According to DFT (PBEsol), rhombohedral Au₂Sc₂C (R-3m, #166) has a V/N of 16.6 Å³ per atom.
At the rVV10 level, rhombohedral LaH₂Br (R-3m, #166) (P = 4.5 GPa) shows a lowest optical-branch frequency at the BZ center (negative for an imaginary mode) of 51.82 cm-1.
At the WC level, rhombohedral AlGa₂ScO₆ (R-3, #148) shows a m_e* of 0.40 m_e.
According to r²SCAN+SOC, tetragonal FeLaGe₃ (I4mm, #107) (biaxially strained by -1.5% in the (001) plane) has a V/N of 18.4 Å³ per atom. In experiments on unstrained FeLaGe3 (I4mm), the volume is 19.01 Å³/atom (295 K, diffraction).
According to DFT (r2SCAN), orthorhombic OsWV₄ (Cmmm, #65) has a lowest optical-branch frequency at the BZ center (negative for an imaginary mode) of 159.0 cm-1.
At the DFT (PBEsol) level, Cd3Nb2O8 (C2/m) shows a static dielectric constant ε_0 of 9.9.
At the mBEEF level, hexagonal SnTi₄AgC₂ (P-6m2, #187) shows a V/N of 14.3 Å³ per atom.
At the DFT (r2SCAN) level, orthorhombic LiNaK₂TeSe (I2₁2₁2₁, #24) shows a crystal density of 2.914 g/cm³, an average nearest-neighbour interatomic distance of 3.051 angstrom, a cell length a of 6.785 angstrom, a b of 6.846 angstrom, a unit-cell parameter c of 15.44 angstrom and a mean Te–neighbor distance (4 nearest neighbors) of 2.998 angstrom.
According to MACE-MPA-0 (machine-learned potential), stannite CZGSe (I-42m, #121) has a V/N of 22.6 Å³ per atom. When it is measured, the volume is 21.73 Å³/atom (diffraction).
According to optB88-vdW, monoclinic GaNb₂B (Cm, #8) has a D(E) averaged from about 0.4 eV below to about 0.4 eV above E_F of 0.396 states/eV per atom.
According to r²SCAN+rVV10, rhombohedral Zn₃Cd₄S₅Te₂ (R3m, #160) (biaxially strained by +0.5% in the (0001) plane) has an E_strain of 0.358 meV/atom and a mean in-plane stress σ_∥ (positive = tensile) of 0.467 GPa.
According to MS-PBEl, cubic GaCe₃N (Pm-3m, #221) has a magnetic moment per atom of 0.47 Bohr magnetons per atom.
At the DD-r²SCANH level, rhombohedral ZnLi₄N₂ (R-3m, #166) shows a calculated E_g (direct) of 3.726 eV.
According to DFT (PBEsol), CdN6 (C2) has a calculated E_g (direct) of 2.483 eV.
According to HISS, Al3B2NAs4 (R3m) (remark: doubtful) has a calculated E_g (direct) of 0.440 eV.
According to N12-SX, roquesite (copper indium sulfide) (biaxially strained by +2% in the (001) plane) has a calculated E_g (direct) of 1.281 eV, an E_strain of 3.662 meV/atom and a mean in-plane stress σ_∥ (positive = tensile) of 1.496 GPa. As measured, unstrained CuInS2 (chalcopyrite, I-42d) has a band gap of 1.55 eV (single crystal, 4.2 K, photoluminescence).
According to SevenNet-0 (machine-learned potential), cubic TaSc₆SbO₂ (Fm-3m, #225) (in the unit cell of Sc₆TaNbO₂) (remark: without LO-TO splitting) has a highest-frequency Γ mode without LO–TO splitting of 293 cm-1.
According to TASK, tetragonal Hf₂Ge (I4/mcm, #140) (+1.5% shear deformation between [001] and [110]) has a D(E) averaged from about 0.2 eV below to about 0.2 eV above E_F of 0.276 states/eV per atom.
At the PET-OMAD-S (machine-learned potential) level, hexagonal BiAgCu (P6₃mc, #186) (remark: doubtful: it relaxed to a cell whose proportions differ from the given one's by over 8%) shows an elastic modulus C44 of 1.46 GPa and a Voigt-Reuss-Hill Poisson ratio ν_VRH of 0.460.
According to PET-MAD-S 1.6+D3(BJ) (machine-learned potential), hexagonal MoZnN₂ (P6₃/mmc, #194) (biaxially strained by +0.75% in the (10-10) plane) has a lowest optical-branch frequency at the BZ center (negative for an imaginary mode) of 73.40 cm-1.
At the hybrid DFT (HSE06) level, cubic InPdPtSc (F-43m, #216) (biaxially strained by -3.6% in the (111) plane) shows a D(E) averaged from about 0.2 eV below to about 0.2 eV above E_F of 0.370 states/eV per atom, a mean magnitude of the group velocity on the Fermi surface of 8.371 10⁵ m/s, an E_strain of 39.34 meV/atom and a mean in-plane stress σ_∥ (positive = tensile) of -10.15 GPa.
At the rev-vdW-DF2 level, trigonal MoTi₃Si₂ (P-3m1, #164) (in the unit cell of Ti₃MoAl₂) shows a D(E) averaged from about 0.2 eV below to about 0.2 eV above E_F of 0.808 states/eV per atom.
According to PET-OMat-S (machine-learned potential), tetragonal HgCu₂LaSi (I4mm, #107) (remark: without LO-TO splitting) has a highest-frequency Γ mode without LO–TO splitting of 308 cm-1.
According to hybrid DFT (HSE06), trigonal TiHfSSe₃ (P3m1, #156) (P = 1.5 GPa) (remark: doubtful) has a calculated VBM–CBM gap of 0.33 eV.
At the PBEsol+U level, monoclinic Co₂Gd₂Si₃Ge₃ (C2, #5) (remark: doubtful: it includes the strain energy of another functional's geometry) shows an enthalpy of mixing ΔH_mix from the I4mm end members GdCoSi₃ and GdCoGe₃ of 24.32 meV/atom.
At the DFT (PBEsol) level, AlB2-type niobium diboride (P6/mmm, #191) ((10-10) biaxial strain, ε_∥ = +1.6%, ε_⊥ = 0) (remark: without LO-TO splitting) shows a highest-frequency Γ mode without LO–TO splitting of 801 cm-1.
At the DFT (PBEsol) level, α-cadmium diphosphide (biaxially strained by +2.4% in the (001) plane) shows a lowest optical-branch frequency at the BZ center (negative for an imaginary mode) of 55.85 cm-1.
According to AM05, hexagonal Ti₂GeN (P6₃/mmc, #194) has a formation energy per atom of -1.32 eV/atom.
At the GW (G0W0@r²SCAN) level, Hg2MnZnS2Se2 (P1) (+3% biaxial strain in the (001) plane) shows a calculated VBM–CBM gap of 0.98 eV.
At the PET-OMAD-S (machine-learned potential) level, SrIr2As2 (I4/mmm) shows a formation energy per atom of -0.58 eV/atom.
According to DFT (r2SCAN), orthorhombic SnSO (P2₁2₁2, #18) has a D(E) averaged from about 0.4 eV below to about 0.4 eV above E_F of 0.064 states/eV per atom.
At the DFT (PBEsol) level, tetragonal ZnCdCa₂Te₄ (I-4, #82) shows a m_e* of 0.23 m_e.